Simulation summary

[HSE06 hybrid DFT] Nb2IrGa3 in R-3m, no. 166: theoretical band gap = 0.0 eV
[PBEsol+DMFT] CoSiPt4 in Cmmm, no. 65: largest lasting moment of a d shell in the paramagnet = 1.047 μB, largest instantaneous moment of a d shell = 1.626 μB, mass enhancement of the quasiparticles = 2.209
[PBEsol+SOC] CrFe2Pd in Fm-3m (remark: not the ground state; doubtful): magnetic moment = 0.8 μB/atom
[r2SCAN meta-GGA] Ba2TiRuO6 in P4/mmm, no. 123, P4/mmm order with 33% unlike pairs: volume = 13 Å³/atom
[HISS+SOC] C4H4N6Te5 in P21/c, no. 14: theoretical smallest direct gap = 1.473 eV, hole mass (harmonic mean over directions) = 2.519 m_e
[DFT-LDA] BI3 in P63/m, at 8 GPa: electron effective mass = 0.52 m_e
[r2SCAN meta-GGA] tetragonal calcium titanate, -1.5% uniaxial strain along [001] (remark: doubtful): electron effective mass = 0.80 m_e
[r2SCAN meta-GGA] ordered Pd5AuSe0.5S0.5 in I4/mmm, no. 139, +2% uniaxial strain along [001], other dimensions held: mean distance to the nearest neighbour = 2.579 Å, shortest distance from Se to its first shell of neighbours = 2.525 Å, longest distance from Se to its first shell of neighbours = 2.525 Å
[HSE06 hybrid DFT] scheelite-type calcium molybdate in I41/a, no. 88, at 6 GPa: lattice constant a = 5.148 Å, lattice constant c = 11.15 Å, density = 4.496 g/cm³, mean distance to the nearest neighbour = 1.866 Å, shortest distance from O to its first shell of neighbours = 1.760 Å, longest distance from O to its first shell of neighbours = 1.760 Å [experiment: CaMoO4 (scheelite, I41/a) at ambient pressure: a = 5.226, c = 11.43 Å (298 K, X-ray diffraction), density 4.28 g/cm³]
[HSE06+D3(BJ)] C2N2S in Pbca, no. 61, +3% biaxial strain in the (100) plane: electron effective mass = 1.67 m_e
[EAM (force field)] Ti4FeCo3 in P4/mmm: elastic constant C44 = 89.27 GPa, Poisson's ratio (Hill average) = 0.371, longitudinal speed of sound in a polycrystal = 5.406 km/s, transverse speed of sound in a polycrystal = 2.451 km/s, elastic Debye temperature = 340.2 K
[mBJ] monoclinic CaGe2O5: theoretical smallest direct gap = 4.784 eV
[DFT (PBEsol)] VMoFe in P4/nmm, no. 129, on the lattice of VCrFe: density of states within about 0.2 eV of the Fermi level = 0.687 states/eV per atom, spin polarisation near the Fermi level = -9.87 %, largest spin moment on one atom = 1.548 μB, magnetocrystalline anisotropy (positive for an easy axis) = -0.037 meV/atom, magnetocrystalline anisotropy per volume (positive for an easy axis) = -0.512 MJ/m³, orbital moment of the most magnetic element = 0.029 μB
[r2SCAN meta-GGA] ordered Zn0.5Cd0.5Sn2O3 in Pm, no. 6, at 5 GPa: volume = 15 Å³/atom
[DFT-LDA] C20H14N2O2 in P-1: theoretical band gap = 1.8 eV
[PET-OMAD-S (machine-learned potential)] NbRu5Al4 in P4/mmm, no. 123 (remark: without LO-TO splitting): highest zone-center phonon = 361 cm-1
[DFT (PBEsol)] ordered K0.5Rb0.5SeO4F in P1, no. 1: volume = 17 Å³/atom
[HSE06 hybrid DFT] BaOsF6 in R-3m, no. 166: magnetic moment = 0.2 μB/atom
[PET-OMat-S (machine-learned potential)] NiCo2TiO6 in R3, no. 146 (remark: without LO-TO splitting): highest zone-center phonon = 657 cm-1
[DFT-LDA] La2Te2HF in P-6m2, no. 187: bulk modulus = 77 GPa
[DFT (PBEsol)] SmSnO in P4/nmm, on the lattice of LuSnO: transverse speed of sound in a polycrystal = 2.096 km/s, elastic Debye temperature = 263.6 K
[DFT (PBEsol)] IrCo5Ni4 in P3m1, no. 156: volume = 11 Å³/atom
[HSE06 hybrid DFT] MgPb3TeS2Se in P1, no. 1, at 0.5 GPa: longest distance from Te to its first shell of neighbours = 3.335 Å, change in volume = -1.805 %
[DFT (PBEsol)] BaY2N2 in I4/mmm, no. 139: volume = 22 Å³/atom
[DFT (PBEsol)] Y3NiZn2Al3 in P-62m, no. 189: formation energy = -0.6 eV/atom
[r2SCAN meta-GGA] MgMnCo2 in R-3m, no. 166, on the lattice of MgMnRh2: magnetic moment = 0.7 μB/atom
[DFT (PBEsol)] CsZnP in P-6m2, no. 187, -0.8% uniaxial strain along [1-100]: electron effective mass = 0.18 m_e
[r2SCAN meta-GGA] copper germanium selenide (Cu2GeSe3) in Cmc21, no. 36, -0.5% biaxial strain in the (010) plane: volume = 21 Å³/atom [experiment: unstrained Cu2GeSe3 (Cc): volume 21.48 Å³/atom (293 K, diffraction)]
[DFT-LDA] Mn2GeIn in P4/mmm (remark: without LO-TO splitting): highest zone-center phonon = 247 cm-1
[mBEEF] Y3Si in Pm-3m: theoretical band gap = 0.0 eV
[r²SCAN+D4] AuSe2Br6 in P-1, no. 2 (remark: doubtful: it includes the strain energy of another functional's geometry): formation energy = -0.3 eV/atom
[DFT-LDA] Au4MnTe4 in I-42m, no. 121 (remark: doubtful: it includes the strain energy of another functional's geometry): formation energy = 0.3 eV/atom